Crystal & Space group & Case & Theory & Remark & Result & experiment \\
\hline
trigonal Sr$_{3}$RuFe$_{2}$Se$_{9}$ & P$\bar{3}$m1 & - & LDA & doubtful: it includes the strain energy of another functional's geometry & formation energy -0.67 eV/atom & - \\
rhombohedral W$_{6}$AgSe$_{8}$ & R$\bar{3}$ & - & r²SCAN & - & volume 21.1 Å³/atom & - \\
Y5Ga3N8 & C222 & - & TASK & - & median energy of the optical transitions 6.774 eV & - \\
FeIn4 & Im-3m & - & HSEsol & - & magnetic moment 0.55 μB/atom & - \\
orthorhombic Ba$_{3}$GeAlSn$_{2}$ & Imm2 & ε_[100] = -4.5%, uniaxial & MS-PBEl & - & density of states within about 0.2 eV of the Fermi level 0.513 states/eV per atom & - \\
wurtzite GaP & - & under 4 GPa pressure & HSE & - & calculated smallest direct gap 2.300 eV; hole mass (harmonic mean over directions) 0.295 m_e & GaP (F-43m) at ambient pressure: hole mass = 0.67 m_e (300 K); GaP (P63mc): band gap = 2.19 eV (nanostructure, film, 10 K, photoluminescence excitation) \\
cubic Ti$_{2}$Co & Fd$\bar{3}$m & - & TM & - & density of states within about 0.4 eV of the Fermi level 1.207 states/eV per atom & - \\
orthorhombic Ga$_{4}$SnSb$_{2}$Te & Fmm2 & chemically ordered, Fmm2 & HSE & - & electron effective mass 0.03 m_e & - \\